We ran DFT-PBE on CaCoO<sub>2</sub> [No. 123] (+1.6% uniaxial strain along [100]) and found that its D(E<sub>F</sub>) is 0.776 states/eV per atom, its average Fermi velocity is 2.750 10⁵ m/s, its near-E<sub>F</sub> spin polarization is -77.19 %, its largest on-site spin moment is 1.809 μ_B, its E<sub>strained</sub> − E<sub>unstrained</sub> is 1.519 meV per atom and its uniaxial stress (+ tensile, − compressive) is 2.606 GPa.

We ran PET-OMat-S+D3(BJ) (machine-learned potential) on ordered BaHf<sub>0.75</sub>Zr<sub>0.25</sub>S<sub>3</sub> [No. 2] (-2% uniaxial strain along [001]) and found that its volume is 24.1 Å3/atom.

When ordered RbAuI<sub>2.5</sub>Cl<sub>0.5</sub> [No. 8] (-3% biaxial strain in the (100) plane) is calculated with DFT (LDA), the calculated E<sub>g</sub> (direct) is 0.428 eV.

When MoVS<sub>3</sub>Te [No. 156] (+2.4% biaxial strain in the (0001) plane) is calculated with PBE+D3(BJ), the strain along the (0001) plane normal is -0.868 %.

Experimentally, unstrained SiC (2H, P63mc) has a band gap of 3.3 eV. We ran DFT-r2SCAN on wurtzite silicon carbide (+0.5% biaxial strain in the (0001) plane) and found that its calculated VBM–CBM gap is 2.76 eV.

We ran DFT-PBEsol on ordered SrZr<sub>0.5</sub>Ti<sub>0.5</sub>O<sub>3</sub> [No. 123] and found that its crystallographic density D<sub>x</sub> is 5.246 g/cm^3, its mean NN distance is 2.134 Å, its cell length a is 4.030 Å, its lattice parameter c is 7.998 Å and its mean distance between the strontium site and the 12 closest atoms is 2.843 Å.

When HfSiO4 (I41/amd) is measured, the highest zone-centre phonon is 1022 cm⁻¹ (powder, Raman spectroscopy). When HfSiO4 [F-43m] is calculated with SevenNet-l3i5 (machine-learned potential) (remark: without LO-TO splitting), the top zone-centre optical mode is 1053 1/cm.

We ran DFT-PBE on MgCd<sub>4</sub>ZnTe<sub>6</sub> [No. 8] and found that its effective mass of electrons is 0.08 m_0.

Measurements on NiSi (Pnma) find a volume of 12.09 Å³/atom (diffraction). We ran DFT-PBEsol on MnP-type NiSi [Pnma] and found that its volume is 11.8 Å3/atom.

When a sheet of In2SeS (+3% biaxial strain in its plane) is calculated with DFT-PBEsol, the calculated E<sub>g</sub> (direct) is 1.340 eV.

When CSi<sub>9</sub> [No. 8] is calculated with DFT-PBE, the volume is 18.1 Å3/atom.

We ran PET-OMat-S (machine-learned potential) on Al<sub>2</sub>B<sub>3</sub>N<sub>5</sub> [No. 160] and found that its E<sub>form</sub> is -1.01 eV atom⁻¹.